Simulation summary

We ran TPSS on ordered Hf0.5Zr0.5W2 [F-43m] and found that its formation energy is -0.14 eV/atom.

We ran PET-OMAD-S (machine-learned potential) on BiInS2 [R3m] and found that its average volume per atom is 25.4 Å³ per atom.

We ran r²SCAN on wurtzite AlAs [P63mc] (+1.2% uniaxial deformation along [0001]) and found that its ⟨ε_⊥⟩ is -0.209 %.

We ran HSE on La4Ba2S7O [R3m] and found that its calculated electronic band gap is 3.45 eV.

We ran r²SCAN on GaCu2Ag [P-6m2] and found that its elastic stiffness constant C13 is 83.46 GPa, its elastic stiffness constant C33 is 207.3 GPa, its elastic stiffness constant C44 is 39.38 GPa, its ν_VRH is 0.338, its isotropic aggregate V_P is 4.462 km/s and its transverse sound velocity v_t of the polycrystalline aggregate is 2.209 km/s.

When BaCaZnAs2 [Cmc21] is calculated with GGA-PBEsol, the average volume per atom is 25.8 Å³ per atom.

We ran PET-OMAD-S (machine-learned potential) on Sn2Cd2AsP2Sb [C2] and found that its Voigt–Reuss–Hill shear modulus is 23.04 GPa, its Hill-averaged Young's modulus is 60.43 GPa, its maximum phonon frequency at Γ (simulation cell) is 310.2 1/cm, its alloy formation enthalpy from the C2 parent compounds Cd2Sn2As3Sb and Cd2Sn2P3Sb is 4.801 meV/atom, its ν_VRH is 0.312 and its isotropic aggregate V_P is 3.956 km/s.

When Fe5Hf [F-43m] (at p = 5 GPa) is calculated with r2SCAN+SOC, the net spin moment is 1.94 μB/atom.

Measurements on unstrained AlAgS2 (P3m1) find a volume of 18.14 Å³/atom (diffraction). We ran MACE-MPA-0 (machine-learned potential) on AlAgS2 [R-3m] (-2.4% uniaxial deformation along [1-100]) and found that its average volume per atom is 19.9 Å³ per atom.

We ran r²SCAN on ordered Ge0.5Si2.5N4 [F-43m] (+0.8% uniaxial deformation along [111]) (remark: without LO-TO splitting) and found that its highest optical phonon frequency at Γ is 980 1/cm.

When Al4Co4SiGe [C2/m] is calculated with GGA-PBEsol, the near-Fermi-level density of states (DOS, window half-width ≈ 0.4 eV) is 0.594 states/eV per atom, the Voigt–Reuss–Hill shear modulus is 97.32 GPa, the Hill-averaged Young's modulus is 244.7 GPa, the maximum phonon frequency at Γ (simulation cell) is 395.4 1/cm, the alloy formation enthalpy from the P-3m1 parent compounds Co2Al2Si and Co2Al2Ge is 1.306 meV/atom and the ν_VRH is 0.257.

When Pt2YbSi2 [I4/mmm] is calculated with r²SCAN, the average volume per atom is 17.1 Å³ per atom.

We ran GGA-PBEsol on Co4La2AsP3 [Amm2] and found that its near-Fermi-level density of states (DOS, window half-width ≈ 0.2 eV) is 0.750 states/eV per atom, its DOS spin polarization near E_F is 34.83 % and its maximum site-projected spin moment is 0.459 μ_B.

We ran GGA-PBEsol on AlBAs2 [R3m] and found that its lowest zone-center optical phonon frequency (negative if imaginary) is 84.90 1/cm.

We ran BEEF-vdW on hcp Au (remark: without LO-TO splitting) and found that its highest optical phonon frequency at Γ is 127 1/cm.

When ZnTe (F-43m) at ambient pressure is measured, the volume is 28.22 Å³/atom (diffraction). When ZnTe [P63mc] (at 1 GPa) is calculated with CHGNet 0.3.0+D3(BJ) (machine-learned potential), the average volume per atom is 27.8 Å³ per atom.

When Y3Au2In [P4/mmm] is calculated with WC, the elastic stiffness constant C33 is 107.5 GPa, the elastic stiffness constant C44 is 45.71 GPa, the ν_VRH is 0.331, the isotropic aggregate V_P is 3.767 km/s, the transverse sound velocity v_t of the polycrystalline aggregate is 1.894 km/s and the Θ_D (elastic) is 221.8 K.

We ran SevenNet-l3i5 (machine-learned potential) on SnPb3S4 [C2/m] and found that its average volume per atom is 26.6 Å³ per atom.

We ran GGA-PBEsol on Ti2SiGe3 [C2] and found that its intrinsic resistivity at 300 K is 12.9 uOhm cm.

We ran HSE on CsVSSe2 [P-1] and found that its calculated electronic band gap is 0.92 eV.

We ran GGA-PBEsol on Mn2MgO3 [Immm] (remark: not the ground state) and found that its near-Fermi-level density of states (DOS, window half-width ≈ 0.4 eV) is 0.328 states/eV per atom, its DOS spin polarization near E_F is 8.11 %, its maximum phonon frequency at Γ (simulation cell) is 470.3 1/cm and its maximum site-projected spin moment is 4.022 μ_B.

When Al2Zn2CaBa [P-3m1] is calculated with HSEsol, the lowest zone-center optical phonon frequency (negative if imaginary) is 64.18 1/cm.

We ran LDA on C6H4ClNO2 [P1] (at p = 3 GPa) and found that its calculated direct gap E_g,dir is 3.114 eV.

We ran r²SCAN on TaLaN2Te [P4mm] (remark: doubtful: the gap is so narrow that the bands may be inverted) and found that its hole eff. mass (directional harmonic avg.) is 0.373 m_e.

We ran r2SCAN+D3(BJ) on 1T-PtS2 (+3.38% shear deformation between [1-100] and [0001]) and found that its lowest zone-center optical phonon frequency (negative if imaginary) is 304.9 1/cm.

When zincblende MgSe [F-43m] ((111)-plane biaxial strain: +0.75%) is calculated with HSE, the lowest zone-center optical phonon frequency (negative if imaginary) is 268.1 1/cm.

We ran GGA-PBEsol on ZnMgFr2I6 [P-3m1] and found that its bulk modulus B is 13 GPa.

We ran DD-RSH-CAM on SiN2 [Pa-3] (+1.5% uniaxial strain along [110], other dimensions held) and found that its calculated direct gap E_g,dir is 8.026 eV.

We ran MACE-MPA-0 (machine-learned potential) on Sc2GeTe [P63/mmc] (+1.2% uniaxial deformation along [11-20]) and found that its energy difference ΔE with respect to the unstrained lattice is 0.945 meV/atom and its uniaxial stress (+ tensile, − compressive) is 1.079 GPa.

When A-La2O3 (-1.5% uniaxial deformation along [1-100]) is calculated with PET-MAD-S 1.6+D3(BJ) (machine-learned potential), the energy difference ΔE with respect to the unstrained lattice is 0.800 meV/atom and the uniaxial stress (+ tensile, − compressive) is -1.144 GPa.

When Al4NiSi [P4/mmm] is calculated with TM, the near-Fermi-level density of states (DOS, window half-width ≈ 0.2 eV) is 0.346 states/eV per atom.

When PtPd2Sc3 [P4/mmm] is calculated with GGA-PBEsol, the bulk modulus B is 132 GPa.